HgCdSTe (R3m) / DFT (PBEsol) / volume: 29.4 Å3/atom
SnGe5 (C2/m), -1% biaxial strain in the (001) plane / PET-MAD-S 1.6 (machine-learned potential) / volume: 24.6 Å3/atom
D022 NbPd3 (I4/mmm), -0.8% biaxial strain in the (100) plane / DFT (PBE) / volume: 15.5 Å3/atom [lab value: unstrained NbPd3 (I4/mmm): volume 14.90 Å³/atom (diffraction)]
AuGaH$_4$ (Cmmm, no. 65) / rev-vdW-DF2 / volume: 11.5 Å3/atom
InTe (Fm$\bar{3}$m, no. 225) / DFT (PBEsol) / volume: 29.2 Å3/atom [lab value: volume 29.22 Å³/atom (diffraction)]
ScBi2SbTe6 (R3m) / PBE+D3(BJ) / volume: 31.9 Å3/atom
HfZr$_3$O$_8$ (I$\bar{4}$2m, no. 121), uniaxial strain ε = +1% along [110] / DFT (PBEsol) / volume: 11.1 Å3/atom
MgZn$_3$O$_4$ (I$\bar{4}$2m, no. 121), +3% biaxial strain parallel to (001) / SevenNet-l3i5 (machine-learned potential) / volume: 12.5 Å3/atom
GaAlN$_2$ (Pmc2$_1$, no. 26), uniaxial strain ε = -3% along [010] / CHGNet 0.3.0 (machine-learned potential) / volume: 11.1 Å3/atom
CSi$_3$ (R3m, no. 160) / GFN1-xTB (tight binding) / volume: 16.3 Å3/atom
rock-salt ZrN (Fm$\bar{3}$m, no. 225) / DFT-LDA / volume: 11.6 Å3/atom [lab value: volume 11.99 Å³/atom (diffraction)]
SiO2 (P6222) / DFT (PBEsol) / volume: 13.8 Å3/atom [lab value: volume 13.23 Å³/atom (diffraction)]
InGa$_2$NAs$_2$ (P3m1, no. 156) / DFT (PBE) / volume: 21.4 Å3/atom
LiAuSb (P$\bar{4}$3m, no. 215) / DFT-LDA / volume: 20.9 Å3/atom
ZnTe (F-43m) / MACE-MPA-0 (machine-learned potential) / volume: 29.9 Å3/atom [lab value: volume 28.22 Å³/atom (diffraction)]
SnSiGe$_2$ (Cm, no. 8) / r2SCAN meta-GGA / volume: 24.7 Å3/atom
Sn$_4$Ge$_3$Si$_3$ (Imm2, no. 44) / GFN1-xTB (tight binding) / volume: 26.8 Å3/atom
R8 Si, uniaxial strain ε = -1% along [0001] / Stillinger-Weber (force field) / volume: 18.0 Å3/atom [lab value: unstrained Si (Fd-3m): volume 20.02 Å³/atom (298 K, diffraction)]
Mo2GeSi3 (Amm2), +0.8% uniaxial strain along [100] / SevenNet-0 (machine-learned potential) / volume: 14.1 Å3/atom
PtNiAl$_3$ (P3m1, no. 156), P = 12 GPa / DFT-LDA / volume: 13.5 Å3/atom
WMoIrPt (Pmm2, no. 25), uniaxial strain ε = +1% along [001] / MACE-MPA-0 (machine-learned potential) / volume: 15.2 Å3/atom
tetragonal NbRu / r2SCAN meta-GGA / volume: 15.8 Å3/atom [lab value: volume 15.21 Å³/atom (diffraction)]
Cu$_3$Ni$_3$In$_2$Sb$_2$ (Pmm2, no. 25) / PET-OMat-S (machine-learned potential) / volume: 16.6 Å3/atom
ScGe$_2$SbTe$_5$ (P3m1, no. 156), uniaxial strain ε = +3.6% along [11$\bar{2}$0] / rev-vdW-DF2 / volume: 29.6 Å3/atom
LaTaO4 (C2/m) / DFT (PBEsol) / volume: 16.5 Å3/atom [lab value: LaTaO4 (Cmc21): volume 13.72 Å³/atom (diffraction)]
Fe$_3$Co$_2$Mn (P4/mmm, no. 123) / DFT (PBE) / volume: 11.4 Å3/atom
AuBiF$_4$ (Cmmm, no. 65) / SevenNet-l3i5 (machine-learned potential) (remark: doubtful: it relaxed to a cell whose proportions differ from the given one's by over 8%) / volume: 22.6 Å3/atom
VCo$_2$NiSi$_2$ (Pmn2$_1$, no. 31) / SevenNet-l3i5 (machine-learned potential) / volume: 11.7 Å3/atom
Mg$_2$ZnCdO$_4$ (P$\bar{4}$m2, no. 115), uniaxial strain ε = -2% along [110] / RPBE / volume: 13.7 Å3/atom
BN (P6$_3$/mmc, no. 194), -0.5% biaxial strain parallel to (0001) / rVV10 / volume: 9.1 Å3/atom [lab value: unstrained BN (P63/mmc): volume 9.04 Å³/atom (diffraction)]
Ca2TiSnO6 (I4/m) / MACE-MPA-0 (machine-learned potential) / volume: 12.2 Å3/atom
RuCoPtNi (Pmmm, no. 47) / PET-OMat-S (machine-learned potential) (remark: not the ground state) / volume: 12.9 Å3/atom